{"formula": "LuRh₃B₂", "sg": "No. 191", "xc": "GGA-PBE", "V/N [Å^3/atom]": 13.1}
{"formula": "ordered CdTe₀.₅Se₀.₅", "sg": "No. 115", "xc": "PET-MAD-S 1.6+D3(BJ) (machine-learned potential)", "V/N [Å^3/atom]": 31.4}
{"formula": "antiferrodistortive SrTiO₃", "measured": "volume 11.84 Å³/atom (diffraction)", "xc": "r²SCAN", "V/N [Å^3/atom]": 11.9}
{"formula": "Li2TaNbO6", "sg": "Amm2", "xc": "GGA-PBE", "V/N [Å^3/atom]": 14.4}
{"formula": "ScAl₃O₆", "sg": "No. 8", "xc": "GGA-PBEsol", "V/N [Å^3/atom]": 9.6}
{"formula": "CsRbSnCl₆", "sg": "No. 216", "xc": "GGA-PBE", "V/N [Å^3/atom]": 33.3}
{"formula": "Bi₂OS₂", "sg": "No. 129", "xc": "PET-OMat-S+D3(BJ) (machine-learned potential)", "V/N [Å^3/atom]": 21.6}
{"formula": "K₂Na₂Pb₂P₃N", "sg": "No. 42", "xc": "PET-MAD-S 1.6 (machine-learned potential)", "V/N [Å^3/atom]": 28.6}
{"formula": "ordered Si₀.₅Sn₀.₅", "sg": "No. 186", "xc": "r²SCAN", "V/N [Å^3/atom]": 27.2}
{"formula": "ordered Al₂As₀.₂₅P₀.₇₅Bi", "sg": "No. 160", "xc": "GGA-PBE", "V/N [Å^3/atom]": 26.8}
{"formula": "Tl2O", "sg": "R-3m", "measured": "volume 22.51 Å³/atom (diffraction)", "xc": "r²SCAN+rVV10", "V/N [Å^3/atom]": 22.6}
{"formula": "ordered Cd₀.₅Zn₀.₅Se", "sg": "No. 160", "xc": "LDA", "V/N [Å^3/atom]": 25.0}
{"formula": "MoReS₄", "sg": "No. 12", "xc": "PBE+D3(BJ)", "V/N [Å^3/atom]": 17.0}
{"formula": "zinc-blende AlAs", "sg": "F-43m", "measured": "volume 22.67 Å³/atom (diffraction)", "xc": "GGA-PBE", "V/N [Å^3/atom]": 23.5}
{"formula": "CoPtNi", "sg": "Imm2", "xc": "GGA-PBE", "V/N [Å^3/atom]": 12.6}
{"formula": "ZrPtSi2", "sg": "Pmc21", "xc": "PET-OMat-S (machine-learned potential)", "remark": "doubtful: it relaxed to a cell whose proportions differ from the given one's by over 8%", "V/N [Å^3/atom]": 16.9}